Simulation summary

| crystal | space group | case | functional | remark | result | experimental value |
|---|---|---|---|---|---|---|
| Si7C4Ge3 | Imm2 | -3% biaxial strain in the (001) plane | DFT (PBEsol) | - | cell volume per atom 14 Å³/atom | - |
| CoNiGeSi | Pmc21 | -4.5% uniaxial strain along [100] | MACE-MPA-0 (machine-learned potential) | - | cell volume per atom 13 Å³/atom | - |
| GaAlN2 | P3m1 | -0.5% biaxial strain in the (0001) plane | DFT (PBE) | - | a 3.157 Å; unit-cell edge length c 20.60 Å; ρ 4.660 g cm⁻³; average nearest-neighbor distance ⟨dNN⟩ 1.921 Å; d_min(Ga–first shell) 1.940 Å; longest Ga–X distance (X = first-shell neighbor) 1.985 Å | - |
| Ti2Pt2SiGe | P-4m2 | -2.4% uniaxial strain along [100] | hybrid DFT (HSE06) | - | calculated minimum vertical band gap 1.514 eV | - |
| WSSe | - | 2D form | DFT (PBE) | - | mean 2D Young's modulus 127.2 N/m | - |
| ceria (CeO2) | - | - | r2SCAN0 | - | calculated minimum vertical band gap 4.769 eV | smallest direct gap = 3.27 eV (cubic fluorite, powder, UV-vis absorption) |
| HfTi3Si4 | P2_1/m | P21/m order with 30% unlike pairs | DFT-LDA | - | DOS near EF (about ±0.4 eV) 0.374 states/eV per atom; energy difference ΔE with respect to the Pm ordered configuration 3.049 meV atom⁻¹ | - |
| Na2MgSn | P6_3/mmc | +1% uniaxial strain along [0001] | WC | doubtful: the gap is so narrow that the bands may be crossed or inverted | calculated minimum vertical band gap 0.065 eV | - |
| tetragonal PbTiO3 | P4mm | -1.2% uniaxial strain along [100] | HSEsol | - | calculated E_gap 3.1 eV | - |
| Cu2STe | Cm | - | DFT (r2SCAN) | doubtful: it includes the strain energy of another functional's geometry | formation energy from the elements -0.2 eV per atom | - |
| LiPtCd2 | Fm-3m | - | DFT (PBEsol) | - | lowest zone-center optical phonon frequency (negative if imaginary) 127.9 cm-1 | - |
| cubic perovskite CsPbCl3 | - | +1.6% biaxial strain in the (001) plane | GW (G₀W₀@PBE) | - | calculated minimum vertical band gap 3.598 eV | - |
| Hf3CrN4 | Pm-3m | - | DFT (PBE) | - | ρ 11.83 g cm⁻³; average nearest-neighbor distance ⟨dNN⟩ 2.243 Å; a 4.487 Å; avg. NN distance at the Cr site (6 neighbors) 2.243 Å | - |
| LaYNi2O6 | Pmc2_1 | - | DFT (r2SCAN) | - | net magnetic moment μ 0.2 μB/atom | - |
| HgSnS2 | P-6m2 | - | r2SCAN+rVV10 | doubtful: it includes the strain energy of another functional's geometry | formation energy from the elements -0.1 eV per atom | - |
| double perovskite MgLa2ZrO6 | - | +1.5% uniaxial strain along [100] | DFT (PBEsol) | - | a 5.720 Å; unit cell dimension b 5.733 Å; unit-cell edge length c 9.813 Å; ρ 6.194 g cm⁻³; average nearest-neighbor distance ⟨dNN⟩ 2.148 Å; d_min(Zr–first shell) 2.086 Å | - |
| Sc2V2GeSi | P4mm | +2% uniaxial strain along [100], other dimensions held | DFT (PBE) | - | average nearest-neighbor distance ⟨dNN⟩ 2.646 Å; d_min(Ge–first shell) 2.621 Å; longest Ge–X distance (X = first-shell neighbor) 2.930 Å | - |
| MgCd2ZnO4 | P3m1 | - | DFT (r2SCAN) | - | harmonic average of the effective mass of holes over crystal directions 0.586 m₀ | - |
| MoSe2 | - | 2D form | hybrid DFT (HSE06) | - | EA 3.6 eV | - |
| B1 HgTe | - | started as P3121 | MACE-MPA-0 (machine-learned potential) | - | isotropic Poisson ratio (VRH) 0.360; polycrystalline longitudinal elastic wave velocity vl 2.623 km/s; transverse wave speed cT in a polycrystalline solid 1.228 km/s; θD from the mean sound velocity 133.3 K | HgTe (F-43m): Poisson's ratio = 0.344 (isotropic average of measured elastic constants), longitudinal speed of sound = 2.76 km/s (298 K); HgTe (zinc blende, F-43m): Debye temperature = 142 K (from elastic constants) |
| SnSiO4 | F-43m | - | rigid-ion Morse (force field) | - | lowest zone-center optical phonon frequency (negative if imaginary) 76.61 cm-1 | - |
| CuAlTi2O6 | R3 | +2.4% biaxial strain in the (0001) plane | MACE-MPA-0 (machine-learned potential) | - | cell volume per atom 10 Å³/atom | - |
| Al2PSb | R3m | at 8 GPa | DFT (PBE) | without LO-TO splitting | top zone-centre optical mode 459 cm-1 | - |
| Nb2O5 | Pmmn | - | DFT (r2SCAN) | - | ρ 4.495 g cm⁻³; average nearest-neighbor distance ⟨dNN⟩ 1.855 Å; a 3.822 Å; unit cell dimension b 12.92 Å; unit-cell edge length c 3.976 Å; shortest interatomic distance involving Nb 1.776 Å | Nb2O5 (phase not stated): density = 4.55 g/cm³ |
| Hf3Zr5N8 | P-6m2 | P-6m2 order with 12% unlike pairs | DFT-LDA | - | formation energy from the elements -2.2 eV per atom | - |
| In3GaP4 | P3m1 | - | DFT (r2SCAN) | - | a 4.085 Å; unit-cell edge length c 26.96 Å; ρ 4.587 g cm⁻³; average nearest-neighbor distance ⟨dNN⟩ 2.486 Å; d_min(P–first shell) 2.370 Å; longest P–X distance (X = first-shell neighbor) 2.566 Å | - |
| 4H-Ge | - | -1.5% biaxial strain in the (10-10) plane | GFN1-xTB (tight binding) | - | cell volume per atom 24 Å³/atom | unstrained Ge (Fd-3m): volume = 22.63 Å³/atom (298 K, diffraction) |
| Mg2Si | Fm-3m | - | r2SCAN+D3(BJ) | - | formation energy from the elements -0.2 eV per atom | formation enthalpy = -0.23 eV/atom |
| NbTaN2 | Pmm2 | - | LAK | - | cell volume per atom 11 Å³/atom | - |
| Sn2SSe3 | P-3m1 | P-3m1 order with 12% unlike pairs | hybrid DFT (HSE06) | - | calculated E_gap 1.2 eV | - |
| Zr4HfO10 | R-3m | at 8 GPa | DFT (PBEsol) | - | cell volume per atom 10 Å³/atom | - |
| TiSiC2 | Cm | at 2 GPa | HSEsol | - | calculated minimum vertical band gap 1.663 eV | - |